r²SCAN+rVV10 run on AgCrP₂S₆ (space group P2/c), Cd_{Ag}, 1/4 substitution (remark: not the ground state) finished: lattice parameter a = 6.759 Å, unit-cell parameter b = 10.57 Å, c-axis lattice parameter = 5.916 Å, mean dopant–neighbour distance over the 6 closest atoms = 2.739 Å, per-atom volume change ΔV/V0 = -0.485 %
vdW-DF2 run on hcp Ni (space group P6₃/mmc) finished: cell volume per atom = 11.8 Å^3/atom [experiment: Ni (Fm-3m): volume = 10.94 Å³/atom (293 K, diffraction)]
hybrid DFT (HSE06) run on Al₂NiRu₂ (space group I4mm) finished: DOS near EF (about ±0.2 eV) = 0.643 states/eV per atom
MACE-MPA-0 (machine-learned potential) run on Nb₂Si₂W (space group P4/mbm) finished: formation enthalpy = -0.51 eV per atom